First-principles data

Cd$_{6}$SSe$_{5}$ (R3), neutral Cd monovacancy (site 4 of 4), relative to the pure elements, supercell of 24 atoms / r2SCAN+D4 (remark: doubtful: it includes the strain energy of another functional's geometry) / formation energy E$_{f}$: 4.11 eV
CdHgBr$_{4}$ (C2/m), 2D sheet, 2-layer slab / r2SCAN+rVV10 / ionization potential: 7.33 eV
R8 germanium(11$\bar{2}$0) surface, film thickness: 7.5 Å, termination: H / PBEsol / electron affinity (EA): 3.60 eV
InGa$_{2}$N$_{3}$ (I$\bar{4}$m2), substitutional C on the N site (next to 4 Ga), 16.7% C-doped, at a (001) biaxial strain of +2% (ordered structure's axes) / PBEsol / unit-cell parameter a: 3.348 Å / lattice parameter c: 13.91 Å / ⟨d⟩ from the doped site to its 4 NNs: 1.986 Å / change in cell volume per atom: 1.217 %
antifluorite dimagnesium plumbide(111) surface, film thickness 8.0 Å / PW91 / computed lowest direct bandgap: 0.169 eV
W$_{2}$Mo(010) surface (Cmmm), film thickness 9.5 Å / PW91 (remark: doubtful: it includes the strain energy of another functional's geometry) / surface formation energy: 3.55 J m⁻²
Ga$_{3}$In$_{2}$Sb$_{5}$ (R3m) / r²SCAN (remark: doubtful) / density of states within about 0.4 eV of the Fermi energy: 0.031 states/eV per atom
Ga$_{2}$TeSe (R3m), 2D sheet, 2-layer slab / HSE06@PBE / computed lowest direct bandgap: 1.607 eV; vs measured: GaTe0.5Se0.5 (alloy, monoclinic, C2/m): band gap 1.8 eV (nanostructure, photoluminescence)
HfVSi$_{4}$(010) surface (Amm2), film thickness 8.9 Å / PBE / density of states within about 0.2 eV of the Fermi energy: 0.506 states/eV per atom
AuInTe$_{2}$(11$\bar{2}$0) surface (P3m1), film thickness 9.1 Å / LDA (remark: doubtful: it includes the strain energy of another functional's geometry) / surface formation energy: 0.22 J m⁻²
bcc indium metal(110) surface, film thickness 16.2 Å / LDA / computed bandgap: 0.00 eV; vs measured: bulk In (I4/mmm): band gap 0 eV (a metal, no gap)
CoBi$_{2}$Se$_{4}$ (R$\bar{3}$m), 2D sheet, 2-layer slab / rev-vdW-DF2 / magnetization M: 0.14 μB/atom